Within PBE+D3, Zn2PCl (P3m1) (+1% biaxial strain in the (0001) plane) is found to have a volume per atom of 22.6 Å^3/atom. Within rev-vdW-DF2, alpha-germanium monoselenide is found to have a volume per atom of 23.6 Å^3/atom. In the lab, it shows a volume of 22.57 Å³/atom (diffraction). Sb4SeTe5 (P1) (+1% biaxial strain in the (100) plane) was studied in PET-OMat-S+D3(BJ) (machine-learned potential), where its volume per atom equals 31.3 Å^3/atom. Ga₄NiPdLa₂ (Amm2, #38) (under uniaxial strain of -1% in the [010] direction) was studied in DFT (PBEsol), where its volume per atom equals 19.8 Å^3/atom. Within DFT (PBE), ZnCa₄O₅ (I4/mmm, #139) (under uniaxial strain of +1.5% in the [001] direction) is found to have a volume per atom of 13.6 Å^3/atom. CaCsBr₂I (Pmma, #51) was studied in r²SCAN+D4, where its volume per atom equals 40.0 Å^3/atom. CoRhFe₂ (Cmcm, #63) ((001) biaxial strain, ε = +1.5%) was studied in DFT (PBE), where its volume per atom equals 12.8 Å^3/atom. Within r2SCAN meta-GGA, PdAu3Cu (P3m1) is found to have a volume per atom of 18.2 Å^3/atom. Within r2SCAN meta-GGA, YSc2GaN4 (P4/mmm) is found to have a volume per atom of 12.0 Å^3/atom. Within SevenNet-0 (machine-learned potential), NbTaLiNaO₆ (R3, #146) is found to have a volume per atom of 11.8 Å^3/atom. Within PET-OMat-S (machine-learned potential), Zr₃HfN₄ (Cmmm, #65) ((010) biaxial strain, ε = +0.8%) is found to have a volume per atom of 12.2 Å^3/atom. Within PBE+D2, MoSeTe (P6₃mc, #186) ((0001) biaxial strain, ε = -1%) is found to have a volume per atom of 22.5 Å^3/atom. Within DFT-LDA, Ti₃CaSr₂O₉ (Cmmm, #65) (under uniaxial strain of +1% in the [010] direction) is found to have a volume per atom of 11.4 Å^3/atom. SnPbSr₂O₆ (P4/mmm, #123) (under 2.5 GPa pressure) was studied in MACE-MPA-0 (machine-learned potential), where its volume per atom equals 14.6 Å^3/atom. Within MACE-MPA-0 (machine-learned potential), MoTi₄W₃Si₈ (Pm, #6) (remark: doubtful: it relaxed to a cell whose proportions differ from the given one's by over 8%) is found to have a volume per atom of 14.3 Å^3/atom. ZnCd₂Pt (P4/mmm, #123) (under uniaxial strain of +1% in the [001] direction) was studied in DFT-LDA, where its volume per atom equals 16.7 Å^3/atom. Within rev-vdW-DF2, AlB4N4P (Cm) (at 2.5 GPa) is found to have a volume per atom of 10.5 Å^3/atom. Within DFT-LDA, Sn₂ScKO₆ (Amm2, #38) (under 8 GPa pressure) is found to have a volume per atom of 12.3 Å^3/atom. PtSb (P6₃/mmc, #194) (input structure: wurtzite (B4)) was studied in LAK, where its volume per atom equals 25.9 Å^3/atom. Al₂Ga₂SbPAs₂ (Aem2, #39) was studied in GFN1-xTB (tight binding), where its volume per atom equals 23.5 Å^3/atom. Eu3Au3Sb4 (I-43d) was studied in PBE+U, where its volume per atom equals 27.5 Å^3/atom. ZnTlY₃P₄ (P-43m, #215) (under 2 GPa pressure) was studied in DFT (PBE), where its volume per atom equals 29.0 Å^3/atom. Au₄Fe (R-3m, #166) was studied in DFT (PBE), where its volume per atom equals 17.0 Å^3/atom. Zr2Fe (I4/mcm) (+1.5% uniaxial strain along [100]) was studied in DFT-LDA, where its volume per atom equals 17.5 Å^3/atom. In experiments on unstrained Zr2Fe (I4/mcm), the volume is 19.01 Å³/atom (diffraction). zircon-type lutetium orthophosphate (under 10 GPa pressure) was studied in DFT (PBEsol), where its volume per atom equals 10.8 Å^3/atom. When LuPO4 (I41/amd) at ambient pressure is measured, the volume is 11.44 Å³/atom (298 K, diffraction). Within DFT (PBEsol), AgAl3 (I4/mmm) is found to have a volume per atom of 16.4 Å^3/atom. silver niobium oxide (P4/mbm, #127) was studied in DFT (PBEsol), where its volume per atom equals 11.9 Å^3/atom. In experiments on AgNbO3 (Pbcm), the volume is 12.15 Å³/atom (292 K, diffraction). CoMnGe (P6₃/mmc, #194) was studied in DFT (PBE), where its volume per atom equals 12.6 Å^3/atom. ZrTaCN (R3m, #160) was studied in DFT (PBE), where its volume per atom equals 11.7 Å^3/atom. Within r2SCAN meta-GGA, InAg (C2/m, #12) is found to have a volume per atom of 21.1 Å^3/atom. Within MACE-MPA-0 (machine-learned potential), CaCu5-type Cu₅Y (P6/mmm, #191) is found to have a volume per atom of 15.2 Å^3/atom. Measurements on it find a volume of 14.81 Å³/atom (diffraction). Within GFN1-xTB (tight binding), NiCo₂Si₆ (P-3m1, #164) ((11-20) biaxial strain, ε = -1.2%) is found to have a volume per atom of 13.8 Å^3/atom.